- WSSe (P-3m1), +1.5% uniaxial strain along [11-20], other dimensions held: CHGNet 0.3.0+D3(BJ) (machine-learned potential) (remark: without LO-TO splitting) ω$_{max}$(Γ) 381 1/cm [expt.: WSSe (Janus 2H-type monolayer, P3m1): highest zone-centre phonon 420 cm⁻¹ (monolayer, 298 K, Raman)]
- MoRu4 (P-6m2), +1% biaxial strain in the (0001) plane: PBEsol lattice strain perpendicular to the (0001) planes -0.618 %
- bismuth telluride (Bi$_{2}$Te$_{3}$), 2D slab: r2SCAN ΔE$_{f}$ -0.26 eV atom⁻¹
- GeSi$_{7}$C$_{8}$ (No. 156): HSE06@PBE computed direct band gap 4.386 eV
- Co$_{6}$Sr$_{4}$SO$_{16}$ (No. 42): PBE+U unit cell dimension a 13.46 Å, unit-cell parameter b 13.47 Å, unit cell dimension c 9.588 Å
- white tin (tin): LDA mean atomic volume 26.0 Å3/atom [expt.: volume 27.06 Å³/atom (298 K, diffraction)]
- SnSi5C4Ge2 (P3m1), +1.5% biaxial strain in the (10-10) plane: r2SCAN near-Fermi-level density of states (DOS, window half-width ≈ 0.4 eV) 0.136 states/eV per atom, elastic strain energy 5.895 meV per atom, average in-plane stress (σ$_{xx}$ + σ$_{yy}$)/2 (tensile > 0) 4.490 GPa
- BaMn2SnO6 (P4/mmm), at 1.5 GPa: SevenNet-l3i5 (machine-learned potential) mean atomic volume 12.1 Å3/atom